DFT results

Ga3P2Sb(010) slab (space group Imm2), 12.2 Å thick by DFT-PBEsol -> calculated smallest direct gap 0.638 eV [measured: Ga3P2Sb (alloy, F-43m): band gap 1.65 eV (film)]